{"formula": "Hf₂PtSe₄Te₂", "sg": "Cm, no. 8", "xc": "HSE06+D3", "mean spacing of the layers [Å]": 6.390}
{"formula": "Cu₄MnTe₄", "sg": "I4̄2m, no. 121", "case": "(0 0 1)-oriented surface, 11.8 Å film", "xc": "hybrid DFT (HSE06)", "theoretical band gap [eV]": 0.00}
{"formula": "InGa6Sb7", "sg": "R3m", "case": "neutral Cu interstitial, 42-atom cell", "xc": "DFT (PBEsol)", "remark": "doubtful: it relaxed to a cell whose proportions differ from the given one's by over 8%", "theoretical gap between filled and empty levels [eV]": 0.000}
{"formula": "SrInAlGe₂", "sg": "P3m1, no. 156", "xc": "DFT (LDA)", "density of states within about 0.4 eV of the Fermi level [states/eV per atom]": 0.153}
{"formula": "ZrNiB4", "sg": "Cmmm", "xc": "PET-OMat-S (machine-learned potential)", "shear modulus (Hill average) [GPa]": 149.7, "Young's modulus (Hill average) [GPa]": 370.1, "Poisson's ratio (Hill average)": 0.236, "longitudinal speed of sound in a polycrystal [km/s]": 8.502, "transverse speed of sound in a polycrystal [km/s]": 4.998, "elastic Debye temperature [K]": 795.3}
{"formula": "KNa₂YBr₅Cl", "sg": "P1, no. 1", "xc": "DFT (r2SCAN)", "volume [Å³/atom]": 32.2}
{"formula": "MnPd4", "sg": "I4/m", "case": "(110) surface, 4.3 Å film", "xc": "r2SCAN+SOC", "remark": "not the ground state", "work function [eV]": 4.68}
{"formula": "Au2In3", "sg": "P63/mmc", "xc": "DFT (PBEsol)", "bulk modulus [GPa]": 80}
{"formula": "MgPb₄S₄Se", "sg": "Imm2, no. 44", "xc": "DFT (PBEsol)", "formation energy [eV/atom]": -0.68}
{"formula": "Fe₃O₄", "sg": "I4₁/amd, no. 141", "xc": "DFT (r2SCAN)", "density of states within about 0.4 eV of the Fermi level [states/eV per atom]": 0.478, "spin polarisation near the Fermi level [%]": -99.90, "largest spin moment on one atom [μB]": 3.962, "measured": "Fe3O4 (Fd-3m): ordered moment = 4 μB (powder, for Fe, 298 K, A (tetrahedral) site, room temperature uncertain)"}
{"formula": "beta-Nb2C", "sg": "P-31m", "case": "(10-10) surface, 15.6 Å film", "xc": "rev-vdW-DF2", "remark": "doubtful: it includes the strain energy of another functional's geometry", "surface energy [J/m2]": 3.28}
{"formula": "Hf₃SiO₈", "sg": "P4̄3m, no. 215", "xc": "hybrid DFT (HSE06)", "theoretical widest gap near the Fermi level [eV]": 6.037, "theoretical gap between filled and empty levels [eV]": 6.037}
{"formula": "CoCuAl₃", "sg": "R3m, no. 160", "xc": "DFT (PBEsol)", "bulk modulus [GPa]": 113}
{"formula": "Sc₂Zn₃In₃", "sg": "Pmmm, no. 47", "case": "Nb incorporated on the Sc sublattice, 1 in 8", "xc": "DFT (PBEsol)", "density of states within about 0.4 eV of the Fermi level [states/eV per atom]": 0.418}
{"formula": "Ta₃Mo", "sg": "C2/m, no. 12", "case": "(1 0 0)-oriented surface, 13.8 Å film", "xc": "hybrid DFT (HSE06)", "theoretical band gap [eV]": 0.00}
{"formula": "MgAl₂S₄", "sg": "I4̄2m, no. 121", "xc": "DFT (PBEsol)", "theoretical band gap [eV]": 2.84, "measured": "MgAl2S4 (Pnma): band gap = 4.33 eV (single crystal, 13 K, optical absorption)"}
{"formula": "YSc₈", "sg": "I4/mmm, no. 139", "xc": "PET-OMat-S (machine-learned potential)", "elastic constant C44 [GPa]": 31.10, "Poisson's ratio (Hill average)": 0.311, "longitudinal speed of sound in a polycrystal [km/s]": 4.774, "transverse speed of sound in a polycrystal [km/s]": 2.499, "elastic Debye temperature [K]": 282.9}
{"formula": "MoSSe", "case": "freestanding sheet", "xc": "GFN1-xTB (tight binding)", "theoretical widest gap near the Fermi level [eV]": 1.270, "theoretical gap between filled and empty levels [eV]": 1.270}
{"formula": "ZrTe3", "sg": "P21/m", "case": "I substituting for Te (site 1 of 3), 1 in 24", "xc": "r2SCAN+D3(BJ)", "lattice constant a [Å]": 5.896, "lattice constant b [Å]": 3.933, "lattice constant c [Å]": 10.23, "mean distance from the doped site to its 4 nearest neighbours [Å]": 3.027, "change in volume per atom [%]": 0.388}
{"formula": "SrNiAgGe", "sg": "P4/nmm, no. 129", "case": "(1 0 0)-oriented surface, 7.9 Å film", "xc": "vdW-DF3-opt2", "work function [eV]": 3.19}
{"formula": "La₂AsTe", "sg": "P4/mmm, no. 123", "case": "(1 1 0)-oriented surface, 6.3 Å film", "xc": "r2SCAN+SOC", "surface energy [J/m2]": 0.52}
{"formula": "Ca4Au3Bi", "sg": "R-3m", "xc": "hybrid DFT (HSE06)", "theoretical band gap [eV]": 0.00}
{"formula": "MgHfAs₂", "sg": "R3m, no. 160", "case": "(112̄0)-oriented surface, 3.8 Å film", "xc": "hybrid DFT (HSE06)", "ionization energy [eV]": 5.39}
{"formula": "ordered Ta₂Se₁.₅S₁.₅", "sg": "Pm, no. 6", "xc": "hybrid DFT (HSE06)", "density of states within about 0.4 eV of the Fermi level [states/eV per atom]": 0.307}
{"formula": "AlB₂", "sg": "P6/mmm, no. 191", "case": "Ge incorporated on the Al sublattice, 1 in 8", "xc": "HSEsol", "density of states within about 0.4 eV of the Fermi level [states/eV per atom]": 0.105}
{"formula": "TiTaMoAl", "sg": "P4mm, no. 99", "case": "Hf incorporated on the Ta sublattice, 1 in 8", "xc": "hybrid DFT (HSE06)", "density of states within about 0.4 eV of the Fermi level [states/eV per atom]": 0.398}
{"formula": "AgAl3", "sg": "Pmmn", "case": "(100) surface, 7.3 Å film", "xc": "OFR2", "work function [eV]": 4.04}
{"formula": "Ge₂Si₅C", "sg": "P3m1, no. 156", "case": "neutral antisite Ge on the Si sublattice (site 2 of 5), 32-atom cell", "xc": "DFT (r2SCAN)", "density of states within about 0.4 eV of the Fermi level [states/eV per atom]": 0.067}
{"formula": "ordered Ge₀.₆Si₀.₄", "sg": "I4̄m2, no. 119", "case": "neutral Ge vacancy defect (site 3 of 4), 30-atom cell, Ge-rich", "xc": "hybrid DFT (HSE06)", "remark": "doubtful: it includes the strain energy of another functional's geometry", "formation energy [eV]": 3.59}
{"formula": "L12 Pt3Sn", "sg": "Pm-3m", "case": "Ge substituting for Pt, 1 in 24", "xc": "HSE03", "density of states within about 0.4 eV of the Fermi level [states/eV per atom]": 0.324}
{"formula": "ZrPd₂Si₂", "sg": "Cmc2₁, no. 36", "case": "(0 1 0)-oriented surface, 16.8 Å film", "xc": "DFT (r2SCAN)", "surface energy [J/m2]": 1.96}
{"formula": "TaW₂S₃Se₃", "sg": "Cm, no. 8", "case": "freestanding sheet, 1 layer", "xc": "DFT (r2SCAN)", "density of states within about 0.2 eV of the Fermi level [states/eV per atom]": 0.319}